Benchmark for C5H2Cl2N4 (P212121)

Volume
- calculated, r²SCAN+rVV10: 13.11 Å³/atom
- lab: 13.51 Å³/atom (120 K, diffraction)